crystal  space group  case  method  remark  magnetic moment per atom [Bohr magnetons per atom]  expt.
intermetallic Ti2CrMoAl12  P4/mmm  +0.75% uniaxial strain parallel to [100]  DFT-PBEsol  -  0.10  -
strontium manganese oxide (Sr2Mn3O5)  C2/m  -  DFT-r2SCAN  -  0.00  -
lithium rhodium iron oxide (LiRh3Fe2O8)  R3m  -  PBE+U  -  0.00  -
BaVO2S  Pmm2  uniaxial ε_[010] = +2.25%, ε⊥ = 0  DFT-r2SCAN  -  0.20  -
VMoSSeTe2  P3m1  P = 1.5 GPa  SCAN  -  0.15  -
lithium vanadium fluoride (LiVF4)  I41md  -  DFT-PBE  -  0.33  -
KNiF3 (potassium nickel trifluoride)  P4/mmm  -  DFT-PBE  -  0.00  -
intermetallic Fe2Co3PtNi6  Pm  -  optB88-vdW  -  1.17  -
vanadium tantalum selenide (VTaSe4)  Cmmm  -  optB88-vdW  -  0.29  -
NbV3O8  Cmmm  +2.25% shear strain between [001] and [010]  DFT-PBEsol  -  0.33  -
α-titanium tribromide  -  -  rev-vdW-DF2  -  0.25  -
cobalt zinc oxide (CoZnO2)  P3m1  +1.5% (0001) biaxial strain  LDA+U  not the ground state  0.75  -
copper nickel oxide (CuNiO4)  -  isolated sheet, +2% equibiaxial in-plane strain  DFT-r2SCAN  -  0.17  -
rubidium chromium molybdenum oxide (Rb2CrMo3O12)  R-3m  -  DFT-r2SCAN  -  0.11  -
Co2ZrWO8  Amm2  -  DFT-HSE06  not the ground state  0.67  -
MoPF  P-6m2  -  rev-vdW-DF2  -  0.12  -
TaVSe5  I4mm  -  DFT-HSE06  -  0.15  -
indium gallium copper oxide (InGaCuO4)  R3m  uniaxial ε_[11-20] = +1.5%, ε⊥ = 0  DFT-PBE  -  0.14  -
RuCo  P2/m  -  TPSS  -  0.51  -
tetrataenite (FeNi)  -  -  SCAN  -  1.74  FeNi (alloy, Fm-3m): saturation moment per atom = 1.64 μB (magnetic induction)
Fe3Si3P  Pnma  -  DFT-PBE  -  0.25  -
Sb2FeGaO6  R3  -2% (0001) biaxial strain  DFT-PBE  -  0.50  -
intermetallic Ni3Fe  R-3m  -1.5% (0001) biaxial strain  PW91  -  1.09  unstrained Ni3Fe (Pm-3m): saturation moment per atom = 1.183 μB (magnetic induction)
vanadium germanide (VGe3)  Pm-3n  +0.8% uniaxial strain parallel to [111]  SCAN  -  0.50  -
CuZn3O4  P3m1  on the lattice of CdZn3O4  DFT-PBE  -  0.07  -
copper zinc oxide (CuZnO2)  P-4m2  -  revTPSS  -  0.24  -
CoCl2 (cobalt(II) chloride)  -  isolated sheet, ε = +4% along the shortest lattice translation, zero transverse strain  DFT-r2SCAN  -  1.00  -
TaCo2  Fd-3m  -0.5% biaxial strain in the (111) plane  DFT-r2SCAN  -  0.99  -
Mo6CoAg  Pm-3  -  DFT-PBEsol  -  0.15  -
ruthenium manganese oxide (RuMn3O8)  Pm  +1.6% uniaxial strain parallel to [100]  MS2  not the ground state  0.75  -
MnGeSSe  Pmn21  -  DFT (LDA)  -  1.21  -
lutetium ruthenium iron silicide (Lu2Ru3Fe3Si4)  P2/m  -  r2SCAN+rVV10  -  0.47  -